* monoclinic AlGaHfMoO8 in Cm, No. 8, biaxially strained by -1.2% in the (010) plane: r2SCAN meta-GGA distance from Mo to its farthest first-shell neighbor 2.136 Å, perpendicular strain ε⊥ along the (010) normal 0.798 %
* Sn4S5Se3 in R3m, -2.25% uniaxial strain along [1-100], other dimensions held: r2SCAN meta-GGA effective mass of electrons 0.35 m_e
* tetragonal Cd2PbSSe2 in I-4m2, No. 119: DFT-LDA (remark: doubtful: it includes the strain energy of another functional's geometry) formation energy per atom -0.41 eV atom⁻¹
* L10 NiFe, ε_[001] = +1.5%, uniaxial: DFT (PBEsol) DOS near EF (about ±0.2 eV) 0.646 states/eV per atom, Fermi velocity averaged over the Fermi surface 4.622 10⁵ m/s, spin polarization P close to the Fermi level -41.69 %, maximum atom-resolved spin moment 2.680 μB [observed: unstrained NiFe (alloy, Fm-3m): ordered moment = 2.6 μB (for Fe, neutron diffuse scattering)]